DFT results

Cs4CuAg3O4 [Fmm2, #42] by r2SCAN meta-GGA → Debye temperature (elastic) 151.5 K
Pb3SSe2 [P-1, #2] by r2SCAN meta-GGA → unit-cell parameter a 4.321 angstrom, cell parameter along the b axis 7.482 angstrom, c-axis lattice parameter 11.43 angstrom
Ga3AlP3As [Pmm2, #25], neutral V_Al (next to 2 As and 2 P), 32 atoms per supercell by HSE06 hybrid DFT → calculated largest gap near EF 1.315 eV, calculated energy gap between occupied and unoccupied states 0.000 eV
AuSnInSe3 [Cmcm, #63] by HISS+SOC → calculated minimum direct energy gap 1.219 eV, hole effective mass mh* harmonically averaged over directions 0.354 m_e
HgPF6Br [P1, #1], 2D sheet, 2L by r²SCAN+D3(BJ) → energy of cleavage 0.56 J/m²
Au5In3 [Cmcm], Pb substituting for In (7-fold site), 1 in 12 by MS1 → DOS within ~0.4 eV of EF 0.310 states/eV per atom
ZrHf2Se6 [P-31m, #162] by MN12-SX → calculated VBM–CBM gap 1.29 eV
Ba5Cr5O14 [P-3m1, #164] by TASK (remark: not the ground state) → largest single-site spin moment (m_max) 2.914 μB; vs expt.: ordered moment = 0.9 μB (5-layer polytype, for Cr, 5 K, neutron powder diffraction)
Ta3Mo5 [R3m, #160], neutral Ta_Mo (site 1 of 5), 32-atom cell, Ta-rich growth conditions by SG4 → defect formation energy -0.52 eV
InGaAl4As6 [Cm, #8] by HISS → calculated largest gap near EF 2.219 eV, calculated energy gap between occupied and unoccupied states 2.219 eV
NiAgCu5 [I4mm], neutral Ag vacancy, 35-atom cell, from the pure elements by DFT (PBEsol) → defect formation energy 0.58 eV
LiBa4Ta3O12 [Im-3m], neutral Li-on-Ta antisite, 40-atom cell by HISS → calculated energy gap between occupied and unoccupied states 0.000 eV, total magnetic moment per cell 4 μB, largest single-site spin moment (m_max) 0.843 μB
Mg3Y3CuZnAl [P-6, #174], Lu_Y, site fraction 1/9 by PET-MAD-S 1.6 (machine-learned potential) → ΔE_sub 0.19 eV
Ge4S2SeTe [R3m, #160], neutral Ge_S (site 1 of 2), 32 atoms per supercell, pure elements as reference by HSE06 hybrid DFT (remark: doubtful: it includes the strain energy of another functional's geometry) → defect formation energy 1.87 eV
AgBiSF2(100) surface [Cmcm, #63], 5.7 Å thick by HISS+SOC → calculated minimum direct energy gap 3.747 eV
TaMo2CN2(11-20) surface [P-6m2, #187], 4.3 Å thick by r2SCAN meta-GGA → DOS within ~0.2 eV of EF 0.609 states/eV per atom
CdSnCl6 [R-3, #148] by MACE-MPA-0 (machine-learned potential) → bulk modulus 16 GPa
Ta3Zn2N [P4_132, #213] by OFR2 (remark: doubtful: it includes the strain energy of another functional's geometry) → ΔEf -0.61 eV per atom
W2Mo3AlN6 [P3m1], neutral W vacancy (site 1 of 2), 48-atom cell by BLYP → DOS within ~0.4 eV of EF 0.492 states/eV per atom
WSi4C5 [R3m], V substituting for W, 1 in 4 by HSE06 hybrid DFT (remark: doubtful: it includes the strain energy of another functional's geometry) → ΔE_sub -1.50 eV
Rh12Ti3Al [Fmm2] by PET-MAD-S 1.6 (machine-learned potential) → vt (polycrystal) 2.995 km/s, Debye temperature (elastic) 413.9 K
NaCdPS4(100) surface [I-4, #82], 12.8 Å thick by HSEsol → calculated VBM–CBM gap 3.55 eV
MgScS2(11-20) surface [R-3m, #166], 7.2 Å thick by r2SCAN meta-GGA → surface energy γ 1.10 J/m²
Ti5Ge3N [P6_3/mcm, #193], neutral O_i, 36 atoms per supercell, pure elements as reference by DFT (PBEsol) → defect formation energy -1.42 eV